[PBE+U] Mn3Sr2BaO9 (P6_3/mmc, hexagonal): largest spin moment on one atom = 3.000 μB
[DFT-PBEsol] La2FeAlO6 (P4/mmm) (remark: doubtful): largest spin moment on one atom = 2.365 μB
[AM05] BiFeO3 (R3c), at 5 GPa: largest spin moment on one atom = 3.526 μB [lab value: BiFeO3 (rhombohedrally distorted perovskite, R3c) at ambient pressure: ordered moment 4.11 μB (single crystal, for Fe)]
[DFT-HSE06] PrBi2O4I (P4/mmm): largest spin moment on one atom = 1.859 μB
[DFT-r2SCAN] FeHf2O5 (Cmcm): largest spin moment on one atom = 3.650 μB
[DFT-PBEsol] cubic Co3O4: largest spin moment on one atom = 2.185 μB [lab value: ordered moment 3.4 μB (spinel, for Co, neutron diffraction)]
[DFT-HSE06] MnKTlF4 (I4mm, tetragonal): largest spin moment on one atom = 4.631 μB
[DFT-r2SCAN] VMnY2O6 (P2_1/c, monoclinic): largest spin moment on one atom = 3.850 μB
[DFT-PBE] Zn5Fe8B4 (Cmmm, orthorhombic): largest spin moment on one atom = 1.550 μB
[DFT-PBEsol] Fe2LaSrO6 (P4/mmm, tetragonal), spins alternating (001) planes: largest spin moment on one atom = 2.623 μB
[DFT-PBEsol] CuNa2Ge2O6 (P2_1/c, monoclinic): largest spin moment on one atom = 0.584 μB
[DFT (LDA)] MnCl3, nanosheet: largest spin moment on one atom = 3.529 μB
[HSE03] HgMnTe2 (P-4m2), +1.5% biaxial strain in the (001) plane: largest spin moment on one atom = 4.428 μB
[DFT-r2SCAN] K4SbNiO5 (Cm, monoclinic): largest spin moment on one atom = 1.750 μB
[DFT-PBEsol] cubic Mn2O3, +1.5% uniaxial strain along [001]: largest spin moment on one atom = 3.284 μB, energy relative to the unstrained cell = 1.351 meV/atom, uniaxial stress, positive in tension = 2.801 GPa [lab value: unstrained Mn2O3 (Pbca): ordered moment 3.1 μB (for Mn, 2 K, neutron powder diffraction)]
[SCAN] A-type Gd2O3: largest spin moment on one atom = 6.833 μB
[DFT-PBE] Pb5Rh3Fe (Fmmm, orthorhombic): largest spin moment on one atom = 2.430 μB
[PBE+U] Pt4GdGe12 (Im-3, cubic): largest spin moment on one atom = 6.920 μB
[DFT-r2SCAN] Mn2LiO4 (Imma, orthorhombic): largest spin moment on one atom = 3.760 μB
[DFT-PBE] O3-CrNaO2 (R-3m, rhombohedral): largest spin moment on one atom = 2.718 μB
[DFT-PBEsol] VSrAs2 (P2_1/c, monoclinic): largest spin moment on one atom = 1.082 μB
[DFT (LDA)] CuCoLa2Sb4 (P-4m2, tetragonal), +1.5% biaxial strain in the (001) plane (remark: doubtful): largest spin moment on one atom = 0.319 μB
[DFT-r2SCAN] NiClI (R3m), at 4 GPa: largest spin moment on one atom = 1.459 μB
[DFT-r2SCAN] Mn4MgO9 (P4/n, tetragonal): largest spin moment on one atom = 3.480 μB
[PBE+U] Co3SrBa2O6 (P6_322, hexagonal): largest spin moment on one atom = 2.500 μB
[PBE+U] Pd2EuSi (Pnma, orthorhombic): largest spin moment on one atom = 6.710 μB
[DFT-r2SCAN] TiFe2BaO6 (R3, rhombohedral), on the lattice of BaFe2HfO6: largest spin moment on one atom = 3.935 μB
[HSEsol] VO2 (I41/amd): largest spin moment on one atom = 1.022 μB
[DFT-PBE] In3Tl4Co3 (Im-3m, cubic): largest spin moment on one atom = 1.140 μB
[DFT-r2SCAN] FeMnCdO4 (Pnma, orthorhombic): largest spin moment on one atom = 4.080 μB
[DFT-r2SCAN] Mn5Li6O12 (C2, monoclinic): largest spin moment on one atom = 3.580 μB
[LDA+U] FeMnLi2O4 (P2, monoclinic): largest spin moment on one atom = 3.753 μB